{"compound": "Si4CGe3", "space_group": "Amm2", "method": "v2-sregTM", "density of states within about 0.2 eV of the Fermi level [states/eV per atom]": 0.065}
{"compound": "211 MAX phase Ta2AlC", "system": "-1.2% biaxial strain in the (10-10) plane", "method": "PBEsol", "theoretical band gap [eV]": 0.00, "expt.": "unstrained Ta2AlC (211 MAX phase, P63/mmc): band gap = 0 eV (a metal, no gap)"}
{"compound": "NbO2 (niobium dioxide)", "space_group": "Pa-3", "method": "MS-PBEl", "volume [Å³/atom]": 10.9, "expt.": "NbO2 (I41/a): volume = 11.68 Å³/atom (diffraction)"}
{"compound": "ordered GaTe0.75Se0.25", "space_group": "P3m1", "method": "LDA", "volume [Å³/atom]": 27.5}
{"compound": "WZrMo2S8", "space_group": "P-6m2", "method": "vdW-DF2", "density of states within about 0.4 eV of the Fermi level [states/eV per atom]": 0.166}
{"compound": "Hf3Te2Se", "space_group": "R32", "method": "PBEsol", "shear modulus (Hill average) [GPa]": 67.86, "Young's modulus (Hill average) [GPa]": 170.8, "elastic constant C11 [GPa]": 166.1, "elastic constant C12 [GPa]": 71.44, "elastic constant C13 [GPa]": 98.37, "elastic constant C33 [GPa]": 212.9}
{"compound": "LuRuSn", "space_group": "P4/nmm", "method": "HSE06", "theoretical band gap [eV]": 0.00}
{"compound": "HgBe4S5", "space_group": "I-4m2", "method": "HSE06", "energy of formation [eV/atom]": -0.95}
{"compound": "TiPtSSe3", "space_group": "Pm", "method": "optB88-vdW", "volume [Å³/atom]": 21.8}
{"compound": "Sr2IrZn", "space_group": "Amm2", "method": "LDA", "density of states within about 0.2 eV of the Fermi level [states/eV per atom]": 0.481, "mean Fermi velocity [10⁵ m/s]": 4.257}
{"compound": "ZnPb5Se6", "space_group": "C2/m", "method": "LDA", "remark": "doubtful", "hole mass (harmonic mean over directions) [m_e]": 0.318}
{"compound": "PbNb2GaSb2", "space_group": "P-4m2", "method": "PET-OMat-S (machine-learned potential)", "lowest optical phonon at the zone centre (negative if imaginary) [cm⁻¹]": 72.32}
{"compound": "InGa5AlAs7", "space_group": "R3m", "method": "PET-MAD-S 1.6 (machine-learned potential)", "volume [Å³/atom]": 23.6}
{"compound": "Mg2Al", "space_group": "P6_3/mmc", "method": "r2SCAN", "volume [Å³/atom]": 20.2}
{"compound": "BiPO4 (bismuth phosphate)", "space_group": "I4_1/a", "system": "on the lattice of BiVO4", "method": "LDA", "theoretical band gap [eV]": 3.30, "expt.": "unstrained BiPO4 (phase not stated): band gap = 3.7 eV"}
{"compound": "CaCdGe", "space_group": "P4/nmm", "method": "LDA", "volume [Å³/atom]": 22.4}